Computed values

Compound	Space group	experimental value	Method	Result
CrGeTe₃	Cmc2₁	CrGeTe3 (layered van der Waals crystal, ferromagnetic, R-3): ordered moment = 3 μB (single crystal, for Cr, 10 K, magnetization)	r²SCAN+rVV10	maximum sphere-projected spin moment 3.09 μ_B; mean spin-splitting energy over the uppermost 1 eV of the occupied bands 0.039 eV; average spin splitting in the lowest 1 eV of unoccupied states 0.040 eV; largest transport spin polarization 6 %; energy of the lowest competing magnetic order relative to the lowest altermagnetic order 0.4 meV per magnetic atom
rock-salt LaAs	Fm-3m	-	HSE06 hybrid DFT	theoretical band-gap energy 0.00 eV
Ta3RuAl2C	Fd-3m	-	r2SCAN meta-GGA	mean Ta Bader volume 14.8 Å³; mean Ru Bader volume 27.8 Å³; mean Al Bader volume 7.7 Å³; mean C Bader volume 11.6 Å³
C10H13Cl3N4Ni	Cc	-	r²SCAN+rVV10	m_e* (DOS) 11 m₀; conduction band effective density of states N_c at 300 K 8.6e+20 cm^-3; CB1–CB2 separation within the CBM spin channel 0.00 eV; absolute energy difference between the majority- and minority-spin conduction band edges 1.50 eV; hole eff. mass 4.0 m₀; m_dh* 4.5 m₀
Rb2Th(SH)2S2	C2/m	-	r²SCAN+rVV10	mean Rb Bader volume 27.9 Å³; mean Th Bader volume 21.3 Å³; mean H Bader volume 7.5 Å³; mean S Bader volume 34.4 Å³
Zr₃Al₃N	Fd3̄m	-	r2SCAN meta-GGA	second-order elastic constant C11 274 GPa; second-order elastic constant C12 78.7 GPa; second-order elastic constant C44 92.0 GPa
RbMgMoCl₆	P312	-	r²SCAN+U+rVV10	electron eff. mass (ab plane) 9.2 m₀; electron mass parallel to the c-axis 4.6 m₀
RbPt₄O₈	R3̄m	-	r2SCAN meta-GGA	NN Pt–O separation 2.03 Å; NN Rb–O separation 2.98 Å
K3CuCd2F9	C2/m	-	r²SCAN+U	per-atom electron population of the occupied K(3p) states 6.0; DOS-weighted average of E − E_VBM over occupied K 3p states -11.55 eV; per-atom electron population of the occupied Cu(3d) states 9.1; DOS-weighted average of E − E_VBM over occupied Cu 3d states -3.13 eV; per-atom electron population of the occupied Cd(4d) states 9.9; DOS-weighted average of E − E_VBM over occupied Cd 4d states -5.99 eV
C10H7BrN2	P21/c	-	r²SCAN+rVV10 shifted to the HSE06 gap	static refractive index n(0) 1.86; electronic contribution to the dielectric constant 3.44; n at 589 nm 1.92; long-wavelength Δn 0.223; birefringence at a wavelength of 589 nm 0.247; Abbe number V_d 19
Sn₃Te₂Se	Immm	-	r²SCAN+rVV10	imaginary part of the interband dielectric function at 3 eV 17; imaginary part of the interband dielectric function at 5 eV 2.6
Nb₂CoB₂	Immm	-	r2SCAN meta-GGA	modulus of rigidity 181 GPa; Young's modulus 441 GPa; Poisson coefficient 0.22; ρ 7.99 g/cm3; modulus of hydrostatic compression 259 GPa; A_U 0.12